Simulation summary

| compound | space group | theory | remark | result | lab value |
|---|---|---|---|---|---|
| hafnium germanate (HfGeO4) | I41/a, #88 | BLYP | - | mean atomic volume 11 Å^3/atom | volume = 10.34 Å³/atom (diffraction) |
| CuSiO3·H2O | R-3, #148 | r²SCANh | - | modulus of elasticity in shear (isotropic) 45.5 GPa; isotropic Young's modulus 119 GPa; polycrystalline Poisson's ratio ν 0.306; elastic stiffness coefficient c11 164 GPa; elastic stiffness coefficient c12 75.9 GPa; elastic stiffness coefficient c13 64.5 GPa | - |
| Li2GeO3 | Cmc21 | r²SCAN+D3 | of the electrons alone, at long wavelengths | RI 1.69; optical birefringence 0.0352 | refractive index = 1.73 (orthorhombic, at 589 nm) |
| magnesite (magnesium carbonate) | R-3c, #167 | hybrid DFT (HSE06) | - | bulk elastic modulus 113 GPa | bulk modulus = 100 GPa |
| LiGdF4 | I41/a | r²SCANh | - | mean atomic volume 12 Å^3/atom | - |
| wolframite-type zinc tungsten oxide | - | RPBE | it relaxed far from the starting structure | mean atomic volume 15 Å^3/atom | volume = 11.07 Å³/atom (293 K, diffraction) |
| chalcopyrite cadmium tin diarsenide | I-42d, #122 | HSEsol | - | E_f -0.2 eV/atom | formation enthalpy = -60.7 kJ/mol, or -0.157 eV/atom |
| Rb3Ti3O(PO4)3(P2O7) | Pca21, #29 | DFT (r2SCAN) | - | mean atomic volume 14 Å^3/atom | - |